{"compound": "antifluorite Mg2Ge", "method": "SCAN", "calculated energy band gap [eV]": 0.4, "experiment": "band gap = 0.57 eV (optical indirect gap)"}
{"compound": "AgAlSnTe2S2", "space_group": "C2, No. 5", "method": "HSE06", "calculated energy band gap [eV]": 1.8}
{"compound": "SrNiRuSiGe", "space_group": "C222_1, No. 20", "method": "PET-OMat-S (machine-learned potential)", "B0 [GPa]": 78}
{"compound": "3R-WS2", "system": "+2.4% shear, axes [11-20] and [1-100]", "method": "LDA", "lowest zone-centre optic mode frequency (negative when imaginary) [cm⁻¹]": 298.3}
{"compound": "CdBe4S2Se3", "space_group": "Imm2, No. 44", "method": "mBEEF", "E_form [eV atom⁻¹]": -0.9}
{"compound": "CuCNTe", "space_group": "P6_3mc, No. 186", "method": "vdW-DF2", "lowest zone-centre optic mode frequency (negative when imaginary) [cm⁻¹]": 12.85}
{"compound": "NiAuCu2Sn8", "space_group": "I4/mmm, No. 139", "method": "r²SCAN", "E_form [eV atom⁻¹]": 0.0}
{"compound": "Hf3In3Al2", "space_group": "P-62m, No. 189", "method": "r²SCAN", "E_form [eV atom⁻¹]": -0.3}
{"compound": "GaAl3N2As2", "space_group": "Cm, No. 8", "method": "r2SCAN+D3(BJ)", "E_form [eV atom⁻¹]": -0.6}
{"compound": "B8 BaO", "system": "uniaxial strain ε = +2.4% along [1-100]", "method": "r²SCAN", "lowest zone-centre optic mode frequency (negative when imaginary) [cm⁻¹]": 78.01, "average electronic part of the relative permittivity": 4.169, "direction-averaged n(0)": 2.042, "experiment": "unstrained BaO (Fm-3m): electronic permittivity = 4 (298 K), refractive index = 1.98 (at 589 nm, made by fusion)"}
{"compound": "Cd6PtAg", "space_group": "Amm2, No. 38", "method": "PBEsol", "remark": "doubtful: it relaxed to a cell whose proportions differ from the given one's by over 8%; without LO-TO splitting", "highest Γ-point phonon frequency [cm⁻¹]": 170}
{"compound": "Ba2Pd", "space_group": "I4/mmm, No. 139", "method": "AM05", "atomic volume [A^3/atom]": 38}
{"compound": "KSnBrI2", "space_group": "P21/m", "method": "r2SCAN+rVV10", "average electron effective mass [m_e]": 0.66}
{"compound": "CaHe2TiF6", "space_group": "Fm-3m, No. 225", "method": "PBEsol", "E_form [eV atom⁻¹]": -2.9}
{"compound": "Be3CdSe2Te2", "space_group": "Fmm2", "method": "SG4", "average electronic part of the relative permittivity": 7.539, "direction-averaged n(0)": 2.746}
{"compound": "SrPdH6", "space_group": "R-3m, No. 166", "system": "uniaxial strain ε = -0.75% along [0001]", "method": "r²SCAN", "length of lattice vector a [Å]": 4.836, "c-axis lattice parameter [Å]": 12.24, "theoretical density [g/cm3]": 4.023, "mean nearest-neighbour (NN) spacing [Å]": 1.749, "minimum first-shell coordination distance d_min of H [Å]": 1.617, "longest H–X distance (X = first-shell neighbor) [Å]": 1.617}